At the PBEsol level, GaB2N3 (space group Imm2) shows an electron effective mass m* of 0.41 mₑ. According to PET-OMAD-S (machine-learned potential), PbTe (space group P63/mmc) has a V/N of 41.4 A^3/atom. Experimentally, PbTe (Fm-3m) has a volume of 33.90 Å³/atom (diffraction). At the PBEsol level, ordered Si0.5Ge0.25Sn0.25 (space group Cm) (uniaxially strained by -1% along [100]) shows a first-shell Si bond distance (max.) of 2.590 Å and a mean lateral strain ε_lat of 0.299 %. According to LDA, delta-titanium hydride (space group Fm-3m) (remark: doubtful: the average over energy may be far from the value at the Fermi level itself, and can even change the other way) has a D(E) averaged from about 0.2 eV below to about 0.2 eV above EF of 0.556 states/eV per atom. According to LDA, palladium has an elastic stiffness constant C44 of 84.22 GPa, a ν (Hill average) of 0.390, an isotropic aggregate VP of 4.936 km s⁻¹, an aggregate shear-wave velocity VS of 2.097 km s⁻¹ and a ΘD (elastic) of 292.1 K. Experimentally, it has a C44 of 71.7 GPa (at room temperature, on a single crystal), a Poisson's ratio of 0.39 (fcc), a longitudinal speed of sound of 4.68 km/s, a transverse speed of sound of 1900 m/s (fcc) and a Debye temperature of 270 K (fcc). At the LDA level, FeSnN2 (iron tin nitride) (space group P3m1) shows a V/N of 12.5 A^3/atom. According to PBEsol, CdSnS3 (space group R32) (+4.5% shear strain between [0001] and [11-20]) has a mean distance to the closest neighbouring atom of 2.549 Å, a minimum first-shell distance around Cd of 2.535 Å and a first-shell Cd bond distance (max.) of 2.882 Å. At the rev-vdW-DF2 level, NbWSe3Te (space group P3m1) shows a lattice constant a of 3.436 Å, a c-axis lattice parameter of 13.11 Å, a mass per unit volume of 7.945 g/cm3, a mean distance to the closest neighbouring atom of 2.610 Å, a minimum first-shell distance around W of 2.559 Å and a first-shell W bond distance (max.) of 2.733 Å.